Sr2Bi (I4/mmm): theory against experiment

Density. Calculations give 5.53 g/cm³ with rev-vdW-DF2, 5.614 g/cm³ with DFT (PBEsol), 5.49 g/cm³ with r²SCAN+rVV10, 5.38 g/cm³ with DFT (r2SCAN) and 5.32 g/cm³ with DFT (PBE). Experiment gives 5.75 g/cm³ (La2Sb type, X-ray diffraction).

Lattice constant c. Calculations give 17.9 Å with DFT (PBEsol), 18.14 Å with DFT (PBE) and 18.06 Å with DFT (r2SCAN). Experiment gives 17.68 Å (La2Sb type, X-ray diffraction).

Lattice constant a. Calculations give 5.039 Å with DFT (PBEsol), 5.143 Å with DFT (PBE) and 5.124 Å with DFT (r2SCAN). Measurements give 5.01 Å (diffraction).

Volume. Calculations give 36.32 Å³/atom with DFT-LDA, 41 Å³/atom with CHGNet 0.3.0 (machine-learned potential), 38.77 Å³/atom with PBE+D4, 39.51 Å³/atom with DFT (r2SCAN), 38.73 Å³/atom with r²SCAN+rVV10, 39.96 Å³/atom with DFT (PBE), 40.27 Å³/atom with SevenNet-0 (machine-learned potential), 39.13 Å³/atom with PET-MAD-S 1.6 (machine-learned potential), 37.84 Å³/atom with PET-OMAD-S (machine-learned potential), 39.78 Å³/atom with rSCAN, 38.45 Å³/atom with PBE+D3(BJ), 39.31 Å³/atom with revTPSS, 37.89 Å³/atom with DFT (PBEsol) and 38.48 Å³/atom with rev-vdW-DF2. In the lab it is 36.98 Å³/atom (diffraction).